[DFT (LDA)] SnSe, two-dimensional crystal, strained +0.75% along both in-plane axes: VBM depth below vacuum = 4.73 eV
[DFT-PBE] Sn2AlAuO6 in Pmm2, external pressure of 5 GPa: average volume per atom = 12.9 Å³ per atom
[r2SCAN+D3(BJ)-ATM] β-Nb2N in P-31m: density of states N(E) averaged over approximately E_F ± 0.2 eV = 0.365 states/eV per atom
[DFT-HSE06] CrZrMoN3 in P3m1, fixed HfZrCrN3 cell: magnetic moment per atom = 0.00 μ_B/atom
[GFN1-xTB (tight binding)] GeSi2N4 in P21/m, biaxial ε_∥ = +3%, (001) plane: direction-averaged hole mass m_h (harmonic mean) = 2.122 m_0, E_strained − E_unstrained = 19.38 meV atom⁻¹, average in-plane stress (tensile positive) = 8.511 GPa
[DFT-PBE] Mo6WNb in Pmmm, +3.6% strain along [100], no Poisson relaxation: density of states N(E) averaged over approximately E_F ± 0.2 eV = 0.545 states/eV per atom, longitudinal stress in uniaxial tension (+) or compression (−) = 14.55 GPa
[rev-vdW-DF2] InBN2 in Pmm2: average volume per atom = 12.5 Å³ per atom
[DFT-r2SCAN] ZrS2, two-dimensional crystal, fixed ZrSe2 cell: CBM depth below vacuum = 5.08 eV
[DFT-r2SCAN] Li2NbOsO6 in R3, -0.8% biaxial strain in the (0001) plane: magnetic moment per atom = 0.30 μ_B/atom
[HSE06@PBE] SnCN2H5Cl3 in Amm2: theoretical smallest valence-to-conduction band gap at the same k-point = 2.326 eV
[DFT-PBEsol] Ni2Co in Fm-3m (remark: doubtful: the average over energy may be far from the value at the Fermi level itself, and can even change the other way): density of states N(E) averaged over approximately E_F ± 0.2 eV = 1.778 states/eV per atom
[DFT-PBE] In3Cd2RhCe in P-4m2 (remark: doubtful): density of states N(E) averaged over approximately E_F ± 0.2 eV = 1.144 states/eV per atom, DOS spin polarization near E_F = 57.22 %
[DFT-PBEsol] chalcopyrite ZnSiAs2 in I-42d, -2% biaxial strain in the (001) plane: theoretical smallest valence-to-conduction band gap at the same k-point = 1.194 eV; vs experiment: unstrained ZnSiAs2 (I-42d): smallest direct gap 2.12 eV (300 K, reflectance spectra)
[DFT-PBEsol] RuTaS4 in P21/c, external pressure of 5 GPa: average volume per atom = 15.9 Å³ per atom
[DFT-HSE06] ordered InAs0.5Sb0.5 in P-4m2, external pressure of 3 GPa (remark: doubtful: the gap is so narrow that the bands may be crossed or inverted): theoretical electronic band gap = 0.13 eV; vs experiment: InAs0.5Sb0.5 (alloy, zinc blende, F-43m): band gap 0.11 eV (film, 5 K, magneto-infrared transmission)
[DFT (LDA)] Hf2TaC3 in P-3m1: density of states N(E) averaged over approximately E_F ± 0.2 eV = 0.233 states/eV per atom
[MACE-MPA-0 (machine-learned potential)] Pb2MgSe2Te in Imm2 (remark: without LO-TO splitting): top zone-centre optical mode = 201 cm-1
[DFT-PBEsol] KLaZr2O6 in I-42m, +4.5% biaxial strain in the (100) plane: direction-averaged hole mass m_h (harmonic mean) = 1.361 m_0, E_strained − E_unstrained = 44.74 meV atom⁻¹, average in-plane stress (tensile positive) = 10.93 GPa
[PET-MAD-S 1.6+D3(BJ) (machine-learned potential)] PbSnCs2Cl6 in P4/mmm, biaxial ε_∥ = -2%, (001) plane: average volume per atom = 33.8 Å³ per atom
[PET-OMat-S (machine-learned potential)] ordered Ge1.5Si1.5N4 in C2 (remark: without LO-TO splitting): top zone-centre optical mode = 893 cm-1
[MACE-MPA-0+D3(BJ) (machine-learned potential)] NaP2SbSe6 in C2 (remark: without LO-TO splitting): top zone-centre optical mode = 434 cm-1
[DFT-r2SCAN] VInRbO4 in Imm2: magnetic moment per atom = 0.00 μ_B/atom
[LAK] Pb3Si5C4 in P3m1: density of states N(E) averaged over approximately E_F ± 0.4 eV = 0.180 states/eV per atom
[DFT-PBEsol] hcp Ru in P63/mmc, +1% biaxial strain in the (0001) plane, other dimensions held: density of states N(E) averaged over approximately E_F ± 0.2 eV = 0.787 states/eV per atom, Fermi velocity averaged over the Fermi surface = 6.824 10⁵ m/s, E_strained − E_unstrained = 5.704 meV atom⁻¹, average in-plane stress (tensile positive) = 7.696 GPa